First-principles data

UIr2 (space group Fd-3m) by PBEsol+D3(BJ) → stiffness matrix element C44 135.0 GPa, largest local magnetic moment (spin contribution) 0.965 Bohr magnetons, Voigt-Reuss-Hill Poisson ratio ν_VRH 0.318, longitudinal wave velocity of the polycrystalline aggregate 4.573 km/s, transverse acoustic velocity vT in polycrystalline form 2.361 km/s, Debye temperature ΘD from the average sound velocity 308.4 K; vs experiment: Debye temperature = 227 K (polycrystal, calorimetric, T^3 term of the specific heat)
Y2NiZn3 (space group Pmm2, orthorhombic) by MACE-MPA-0 (machine-learned potential) (remark: without LO-TO splitting) → highest phonon wavenumber at q = 0 (without LO–TO splitting) 181 cm⁻¹
SnCl3Br (space group Pmn2_1, orthorhombic) by PET-MAD-S 1.6+D3(BJ) (machine-learned potential) → volume 33 Å³/atom
Ba2Cu2PAs (space group P-6m2, hexagonal), +3% biaxial strain in the (10-10) plane, other dimensions held by DFT-HSE06 → computed band gap 0.0 eV
HfZrTiTe6 (space group Cm) by mBEEF (remark: doubtful: it includes the strain energy of another functional's geometry) → ΔHf -0.8 eV/atom
ZrSn2Se6 (space group P-31c) by r2SCAN+D3(BJ) → ΔHf -0.7 eV/atom
MnCo3Ni12 (space group P4/mmm) by MEAM (force field) (remark: without LO-TO splitting) → highest phonon wavenumber at q = 0 (without LO–TO splitting) 318 cm⁻¹
Cu2AlBSe4 (space group Ama2, orthorhombic) by TASK → hole effective mass (harmonic mean over directions) 0.395 mₑ
AsIn2AlO6 (space group R3) by DFT-PBEsol → volume 12 Å³/atom
BeTe (space group F-43m, cubic), +1.6% biaxial strain in the (111) plane by LDA+SOC → hole effective mass (harmonic mean over directions) 0.260 mₑ
Hf5S3Se6Te (space group P3m1, trigonal) by rev-vdW-DF2 → volume 24 Å³/atom
HfTi2Cr2N5 (space group R3m, rhombohedral) by DFT-r2SCAN → electronic density of states near the Fermi level (within about 0.2 eV) 0.260 states/eV per atom, spin polarization around the Fermi energy -13.17 %, largest local magnetic moment (spin contribution) 2.518 Bohr magnetons
SrMoO3 (space group Imma, orthorhombic), -0.75% uniaxial strain along [001] by DFT-HSE06 → volume 12 Å³/atom
Zn3In2Se6 (space group R3, rhombohedral), +2.25% uniaxial strain along [11-20] by TASK → computed band gap 2.1 eV
V2TaC2 (space group C2/c) by PET-OMat-S (machine-learned potential) → lowest q = 0 optical phonon frequency ν_opt (minus sign if imaginary) 139.2 cm⁻¹
alpha-B2O3 (space group P3121), started as P31 by DFT-PBEsol (remark: without LO-TO splitting) → highest phonon wavenumber at q = 0 (without LO–TO splitting) 1452 cm⁻¹